First-principles data

Within r2SCAN, Ba2CaO3 (C2/c) (+3.6% shear strain between [001] and [010]) is found to have a static dielectric constant of 22.7.
Within HSE06, HfNi$_{2}$Si$_{2}$ (I4/mmm) (external pressure of 10 GPa) is found to have a lowest optical phonon at the zone centre (negative if imaginary) of 158.3 cm⁻¹.
Within LDA, thortveitite-type Sc$_{2}$Ge$_{2}$O$_{7}$ (C2/m) ((100)-plane biaxial strain: +0.75%) is found to have a calculated smallest direct gap of 4.402 eV.
Within PBEsol+SOC, Sn$_{5}$S$_{2}$Se$_{2}$Te (R3m) (remark: doubtful: it includes the strain energy of another functional's geometry) is found to have a formation energy of -0.40 eV per atom.
HfTi$_{4}$NbN$_{6}$ (P4/mmm) was studied in mBEEF, where its density of states within about 0.4 eV of the Fermi level equals 0.422 states/eV per atom.
Within HSE06, PtS (P42/mmc) (-2.4% biaxial strain in the (110) plane, other dimensions held) is found to have a lowest optical phonon at the zone centre (negative if imaginary) of 115.2 cm⁻¹.
Hf$_{2}$Sn$_{3}$S$_{10}$ (P$\bar{3}$m1) was studied in MACE-MPA-0+D3(BJ) (machine-learned potential), where its shear modulus (Hill average) equals 26.45 GPa, its Young's modulus (Hill average) equals 65.93 GPa, its elastic constant C11 equals 145.4 GPa, its elastic constant C12 equals 42.34 GPa, its elastic constant C13 equals 12.00 GPa and its elastic constant C33 equals 43.46 GPa.
Sr2AgZn (P4/mmm) was studied in MACE-MPA-0 (machine-learned potential), where its shear modulus (Hill average) equals 16.09 GPa, its Young's modulus (Hill average) equals 39.74 GPa, its elastic constant C11 equals 45.82 GPa, its elastic constant C12 equals 14.73 GPa, its elastic constant C13 equals 15.03 GPa and its elastic constant C33 equals 43.55 GPa.
Within HSE06, tetragonal scheelite BiVO$_{4}$ is found to have a calculated band gap of 3.29 eV.
Within PBEsol, Sr6HfO8 (Fm-3m) (remark: doubtful) is found to have a hole mass (harmonic mean over directions) of 1.271 m_e.
Within SevenNet-l3i5 (machine-learned potential), MgZrIrRh (F$\bar{4}$3m) (keeping the MgTiIrRh lattice) (remark: without LO-TO splitting) is found to have a highest zone-center phonon frequency of 318 cm⁻¹.
Experimentally, unstrained LaRhAs (I41md) has a volume of 21.84 Å³/atom (diffraction). Within r²SCAN+SOC, LaRhAs (I4$_{1}$md) ((001)-plane biaxial strain: -2.25%) is found to have a volume of 21.6 Å³ per atom.
ScZr$_{4}$TiSi$_{4}$ (P4/m) was studied in r²SCAN+SOC, where its density of states within about 0.2 eV of the Fermi level equals 0.891 states/eV per atom.
Within r2SCAN, Al$_{5}$AsSb$_{4}$ (R3m) (external pressure of 6 GPa) is found to have a lowest optical phonon at the zone centre (negative if imaginary) of 37.66 cm⁻¹.
ordered Al0.5In0.5GaS2Se (P1, No. 1) was studied in HSE06, where its longest distance from Se to its first shell of neighbours equals 2.501 Å.
Within r2SCAN, RbK4AgO2Te (P4/mmm, No. 123) (remark: doubtful) is found to have a hole mass (harmonic mean over directions) of 2.182 m_e.